Simulation summary

According to GW (G₀W₀@PBE), La2SSe2 (P-6m2) (+2.4% biaxial strain in (10-10), no Poisson relaxation) has a theoretical lowest direct bandgap of 2.481 eV.
At the rev-vdW-DF2 level, Mo2S7TeW2 (P3m1) (+0.75% equibiaxial strain in (0001)) shows a theoretical lowest direct bandgap of 0.995 eV.
At the r2SCAN level, In2N5Sc2Y (R3m) shows a theoretical lowest direct bandgap of 2.092 eV.
At the GLLB-SC level, GeLiO5Ta (C2/c) shows a theoretical lowest direct bandgap of 6.541 eV.
At the HSEsol level, Ag5BiCl2S4 (Amm2) shows a theoretical lowest direct bandgap of 0.560 eV.
At the HSE06@PBE level, Ge2Te5Y2 (P-3m1) (-0.75% equibiaxial strain in (0001)) shows a theoretical lowest direct bandgap of 1.427 eV.
According to GW (G₀W₀@PBE), CdSSe2Zn2 (P3m1) has a theoretical lowest direct bandgap of 1.948 eV.
At the HSE06@PBE level, Al2AsGaP2 (Cm) (+2% equibiaxial strain in (001)) shows a theoretical lowest direct bandgap of 2.029 eV.
At the HSE06@PBE level, InGa3S4 (P3m1) (+2% biaxial strain in the (0001) plane, other dimensions held) shows a theoretical lowest direct bandgap of 1.819 eV.
According to PBEsol, FeH6Pb2 (Fm-3m) has a theoretical lowest direct bandgap of 0.720 eV.
According to PBE, Cd2HfO6Sn (P4/m) has a theoretical lowest direct bandgap of 1.379 eV.
According to HSEsol, Al2InN6Sc3 (P3m1) has a theoretical lowest direct bandgap of 2.465 eV.
According to r2SCAN, LiNa3S4 (P-6m2) (-3% uniaxial deformation along [0001], cell otherwise fixed) has a theoretical lowest direct bandgap of 1.616 eV.
Experiment gives Na3PS4 (P-421c) a band gap of 4.05 eV (powder, UV-vis diffuse reflectance). At the PBEsol+D3 level, beta-sodium thiophosphate shows a theoretical lowest direct bandgap of 2.045 eV.
According to HSE06, Ge3Si5 (R3m) has a theoretical lowest direct bandgap of 1.598 eV.
Experiment gives ScN (rock-salt, Fm-3m) a smallest direct gap of 2.1 eV. At the HSE06+D3(BJ)-ATM level, h-ScN (P63/mmc) shows a theoretical lowest direct bandgap of 2.311 eV.
According to GW (G₀W₀@PBE), AlGaN2 (Pmc2_1) has a theoretical lowest direct bandgap of 4.360 eV.
According to PBEsol0, Al2AsBi (R3m) (fixed Al2AsSb cell) has a theoretical lowest direct bandgap of 0.951 eV.
According to r2SCAN+SOC, sodium lanthanum titanate (NaLaTi2O6) (P4/mmm) (pressurized to 12 GPa) has a theoretical lowest direct bandgap of 2.679 eV.
When unstrained AgCl (Fm-3m) is measured, the smallest direct gap is 5.15 eV (single crystal, direct transition at zone centre). At the GLLB-SC level, rock-salt AgCl (Fm-3m) (-3% biaxial strain in the (111) plane, other dimensions held) shows a theoretical lowest direct bandgap of 4.281 eV.
According to PBE, SnGeO4 (P21/c) (+0.5% biaxial strain in the (001) plane) has a theoretical lowest direct bandgap of 0.692 eV.
Measurements on Al2In3P5 (alloy, P63mc) find a band gap of 2.23 eV (nanostructure, 300 K, photoluminescence). According to HSEsol, Al2In3P5 (R3m) (+2.4% strain applied along the [0001] axis) has a theoretical lowest direct bandgap of 1.784 eV.
At the r2SCAN level, K6ZnS4 (P63mc) (+1.5% uniaxial strain along [11-20], other dimensions held) shows a theoretical lowest direct bandgap of 2.410 eV.
According to HSE06@PBE, Mg6Se8SnZn (C2/m) (-3% biaxial strain in (001), no Poisson relaxation) has a theoretical lowest direct bandgap of 2.166 eV.
At the PBEsol level, Ba2LaO6Ta (C2/m) (-2% equibiaxial strain in (001)) shows a theoretical lowest direct bandgap of 3.716 eV.
At the PBE+D2 level, AlB3N4 (Imm2) (pressurized to 1 GPa) shows a theoretical lowest direct bandgap of 2.720 eV.
At the HSE06@PBE level, Hf2N2S (Immm) shows a theoretical lowest direct bandgap of 3.297 eV.
According to WC, GaN4Sc3 (R-3m) (fixed Sc3InN4 cell) has a theoretical lowest direct bandgap of 1.536 eV.
According to GW (G₀W₀@PBE), BeO2Zn (P3m1) (+1.5% equibiaxial strain in (0001)) has a theoretical lowest direct bandgap of 4.107 eV.
At the HSEsol level, CdSe3Te3Zn5 (P3m1) shows a theoretical lowest direct bandgap of 0.892 eV.
According to HSE06, KLaO6Ti2 (I-42m) has a theoretical lowest direct bandgap of 3.478 eV.
In experiments on CdMg3Te4 (alloy, F-43m), the band gap is 2.8 eV (film). According to r2SCAN, CdMg3Te4 (P-43m) (strained +3.38% in shear between [001] and [110]) has a theoretical lowest direct bandgap of 2.205 eV.